Calculations on KCa3GaAl2Ge3O14 [P1] with r²SCAN+rVV10 yield a heat of formation of -2.7 eV per atom.

Calculations on SrNi3Sb3 [Pm-3] with DFT (r2SCAN) yield a highest Γ-point phonon frequency without LO–TO splitting of 283 1/cm, a lowest optical phonon frequency of 15 1/cm and an in-phase vibration frequency of Sr and its periodic replicas of 54 1/cm.

Calculations on Cs5SiBiAs2 [Pnma] with DFT (r2SCAN) yield a lattice thermal conductivity along the most conductive direction at room temperature (BTE, r2SCAN) of 0.28 W/(m·K).

Calculations on the (0001) face of Ti5InGaC3 [R3m] with DFT (PBEsol) yield a surface energy of 1.8 J/m2.

With r²SCAN+rVV10, we obtain for pyrite-type magnesium ditelluride [Pa-3] an atomic volume of 29 Å3/atom. As measured, MgTe2 (Pa-3) has a volume of 28.89 Å³/atom (diffraction).

Calculations on the (110) face of Mg4HfS6 [C2/m] (sites: 1) with the study of adsorption in the RPA (on RPBE's orbitals and r²SCAN's structures) yield an E_ads^RPA(H2O) of -0.98 eV.

Calculations on the (10-1) face of Ga3OCl5 [P21/c] with r²SCAN+rVV10 (remark: perhaps lowered by a distortion) yield a surface energy of 0.1 J/m2.

Calculations on Ti3P-type Nb3Si [P42/n] with r²SCAN, intrinsic part, bands filled at 300 K yield a σ_SH (r2SCAN, spin ∥ spin current) of 153 ħ/e S/cm and an intrinsic spin Hall conductivity calculated with r²SCAN of -390 ħ/e S/cm.